Calculated properties

formula	space group	system	method	remark	result	lab value
monoclinic Y₂MnFeO₆	P2₁/c	-	r²SCAN+U	-	largest site-resolved magnetic moment 3.94 μB; saturation magnetic polarisation J_s 0.00 T; energy of the lowest non-ferromagnetic order relative to the ferromagnetic state -73 meV per magnetic atom	-
orthorhombic MgB₄	Pnma	-	r2SCAN	-	magnetic moment 0.00 Bohr magnetons per atom	-
monoclinic NaMnF₄	P2₁/c	-	r2SCAN	-	theoretical density 3.33 g/cm^3; energy above the convex hull of competing phases -25 meV atom⁻¹; E_coh per atom 4.26 eV atom⁻¹	-
rhombohedral Na₉PdO₅	R3m	-	r2SCAN	-	theoretical density 2.95 g/cm^3; energy above the convex hull of competing phases 108 meV atom⁻¹; E_coh per atom 3.05 eV atom⁻¹; N(E_F) 0.09 per eV per atom	-
LaCo4Tl4	I4/m	-	PBEsol	the magnetic order is undecided	largest site-resolved magnetic moment 1.41 μB; saturation magnetic polarisation J_s 0.00 T; spin polarization ratio at the Fermi energy (absolute value) 0.0 %; energy of the lowest non-ferromagnetic order relative to the ferromagnetic state -1 meV per magnetic atom	-
trigonal LiMnVF₆	P3̄1c	-	PBE	-	heat of formation -2.71 eV atom⁻¹	-
zircon-type CeSiO₄	-	-	HSE06	-	volume per atom 12.5 A^3/atom	volume = 12.49 Å³/atom (diffraction)
orthorhombic BaPt₂B₂	Fddd	-	r2SCAN	-	computed energy gap 0.00 eV	-
orthorhombic Cs₅Cd₂Tl₁₀	Amm2	-	r²SCAN+rVV10	-	volume per atom 38.4 A^3/atom	-
tetragonal ordered CsCaBr₀.₅Cl₂.₅	I422	-	r²SCAN+rVV10	-	volume per atom 31.6 A^3/atom	-
orthorhombic ZnInSnN₃	C222	-	HSE06	-	computed lowest direct bandgap 0.89 eV	-
orthorhombic MnNi₆GeTe	Amm2	-	r²SCAN+rVV10	the magnetic order is undecided	magnetic moment 0.00 Bohr magnetons per atom	-
tetragonal NaGaTe₂	I4/mcm	element: Na	a learned potential, harmonic, on a structure that the potential relaxed and DFT didn't	-	lowest zone-center optical phonon frequency (MLIP, imaginary shown as negative) 70 cm^-1; highest Γ-point phonon frequency without LO-TO splitting (machine-learning potential) 236 cm^-1; lowest cell-doubling zone-boundary phonon frequency (MLIP, imaginary modes shown as negative) 32 cm^-1; wavenumber of the largest imaginary mode from a machine-learned force field (written as negative, 0 if absent) 0 cm^-1; maximum phonon frequency (machine-learning potential) 244 cm^-1; ⟨ω_ph⟩ (ML potential) 116 cm^-1	-
cubic Ac₂MgSiO₆	Fm3̄m	-	r2SCAN	-	optical permittivity ε_opt 4.11; frequency of the softest optical mode at the Brillouin-zone center 119 cm^-1; frequency of the highest optical mode at the Γ point (LO–TO splitting included) 743 cm^-1	-
rhombohedral Li₂YScSe₄	R3̄m	-	HSE06	-	magnetic moment 0.00 Bohr magnetons per atom	-
Y2RuIrGa2	Pmn21	-	PBE	-	volume per atom 19.2 A^3/atom	-
hexagonal ReRu₃Pt₂	P6̄2m	-	PBE	-	theoretical density 16.82 g/cm^3; energy above the convex hull of competing phases 7 meV atom⁻¹; E_coh per atom 6.58 eV atom⁻¹; N(E_F) 0.83 per eV per atom	-
Ce3Cr2N6	I4/mmm	-	r2SCAN	-	volume per atom 12.5 A^3/atom	-
trigonal Tl₂CN₂	P3̄m1	-	r²SCAN+rVV10	-	magnetic moment 0.00 Bohr magnetons per atom	-
monoclinic ordered K₀.₅Na₀.₅MnO₂	P2₁	-	r²SCAN+U+rVV10	-	largest site-resolved magnetic moment 3.32 μB; saturation magnetic polarisation J_s 0.00 T; energy of the lowest non-ferromagnetic order relative to the ferromagnetic state -42 meV per magnetic atom	-
monoclinic CuZn(OH)₃Cl	P2₁/m	-	r²SCAN+rVV10	-	largest site-resolved magnetic moment 0.68 μB; saturation magnetic polarisation J_s 0.00 T; energy of the lowest non-ferromagnetic order relative to the ferromagnetic state -1 meV per magnetic atom	-
tetragonal Rb₃Mn₂Br₇	I4/mmm	-	r²SCAN+U	-	largest site-resolved magnetic moment 4.51 μB; saturation magnetic polarisation J_s 0.00 T; energy of the lowest non-ferromagnetic order relative to the ferromagnetic state -27 meV per magnetic atom	-
tetragonal K₂Ba₄Si₂O₉	I4/m	-	r2SCAN	-	theoretical density 4.60 g/cm^3; E_coh per atom 5.51 eV atom⁻¹	-
orthorhombic S₂Br₂	Aea2	-	rev-vdW-DF2	-	heat of formation 0.01 eV atom⁻¹	-
rhombohedral Y₃ScO₆	R3̄	-	r2SCAN	-	magnetic moment 0.00 Bohr magnetons per atom	-
trigonal ZrCu₂P₂	P3̄m1	-	HSEsol	-	volume per atom 15.1 A^3/atom	-
La2Ni2O5	C2/c	-	r²SCAN+U	-	volume per atom 12.7 A^3/atom	-
ZrGeO4	I41/a	-	HSE06	-	heat of formation -2.66 eV atom⁻¹	-
orthorhombic FeTcO₃	Pna2₁	-	HSE06	-	computed energy gap 1.73 eV	-
rhombohedral Mn₃Fe₃O₈	R3̄m	-	r2SCAN	-	heat of formation -1.86 eV atom⁻¹	-
NiMnSc2O6	P21/c	-	derived from a Pourbaix diagram (r²SCAN+U, with tabulated energies of ions and oxides)	-	largest thermodynamic driving force for aqueous decomposition at pH 0 over the 1.23 to 1.8 V potential window, normalized per Ni atom 3.08 eV	-
orthorhombic Na₃LaSb₂	Amm2	-	r²SCAN+rVV10	-	theoretical density 4.24 g/cm^3; E_coh per atom 3.01 eV atom⁻¹	-